Computed values

Within r2SCAN, SrCu2O3 (space group Cmmm) is found to have an enthalpy of formation of -1.51 eV/atom.
tetragonal Zn3Mn2Hf (space group P4/mmm, No. 123) was studied in PBEsol, where its mean density of states in a window of roughly ±0.4 eV centred on E_F equals 0.657 states/eV per atom and its largest on-site spin moment equals 3.268 μB.
Within Stillinger-Weber (force field), rhombohedral Zn5Hg2S4Se3 (space group R3m, No. 160) is found to have a lowest optical phonon frequency at Γ (imaginary shown as negative) of 28.69 cm⁻¹.
Within PBEsol, cubic NiCr3 (space group Pm-3n, No. 223) (biaxial ε_∥ = -1%, (001) plane) is found to have a volume of 10.8 Å³ per atom.
A15 trivanadium silicide ([111] axis strained uniaxially by +1.5%) was studied in vdW-DF2, where its volume equals 13.6 Å³ per atom. Experiment gives unstrained V3Si (Pm-3n) a volume of 13.03 Å³/atom (diffraction).
orthorhombic Mo9Nb2Ti (space group Immm, No. 71) was studied in r2SCAN+SOC, where its mean density of states in a window of roughly ±0.4 eV centred on E_F equals 0.529 states/eV per atom.
Li4Nb4SO7 (space group Cm) (+2.25% biaxial strain in the (001) plane) was studied in HSE06, where its calculated direct gap E_g,dir equals 2.134 eV.
monoclinic ZnHgPb2Se4 (space group Pm, No. 6) was studied in PBEsol, where its volume equals 30.6 Å³ per atom.
Within M06-SX, ZrPd2In (space group Fm-3m) is found to have a calculated energy gap of 0.00 eV. In the lab, it shows a band gap of 0 eV (Heusler, a metal, no gap).
Within PBEsol, tetragonal GaCa2BaO4F (space group I4/mcm, No. 140) (remark: doubtful) is found to have an orientationally averaged effective hole mass (harmonic average) of 2.229 m₀.
Within MACE-MPA-0 (machine-learned potential), rhombohedral CoLa2CaSrTe2O12 (space group R3, No. 146) is found to have a C44 of 45.62 GPa, a Voigt-Reuss-Hill Poisson ratio ν_VRH of 0.303, an isotropic aggregate V_P of 5.385 km s⁻¹, a transverse acoustic velocity v_T in polycrystalline form of 2.861 km s⁻¹ and a Debye temperature Θ_D from the average sound velocity of 402.5 K.
cubic ZnFeMnMo (space group F-43m, No. 216) was studied in MS2 (remark: doubtful), where its mean density of states in a window of roughly ±0.2 eV centred on E_F equals 0.530 states/eV per atom, its mean Fermi speed equals 2.380 10⁵ m/s, its spin polarization near the Fermi level equals -9.83 % and its largest on-site spin moment equals 3.107 μB.
triclinic C9Fe3O9Te2 (space group P-1, No. 2) was studied in rVV10 (remark: doubtful), where its effective mass of electrons equals 4.57 m₀.
Within LDA, orthorhombic chlorine (space group Cmce, No. 64) ([100] axis strained uniaxially by +2.25%) is found to have an effective mass of electrons of 1.79 m₀.
rhombohedral Hg2Sn2SSeTe2 (space group R3m, No. 160) was studied in PBEsol, where its crystal density equals 8.028 g/cc, its nearest-neighbor distance averaged over all atoms equals 2.920 Å, its unit cell dimension a equals 4.218 Å, its c-axis length equals 40.46 Å and its average distance from the Hg site to its 6 nearest neighbors equals 2.938 Å.
Within HISS, tetragonal InNb3 (space group P4/mmm, No. 123) is found to have a bulk modulus B_0 of 163 GPa.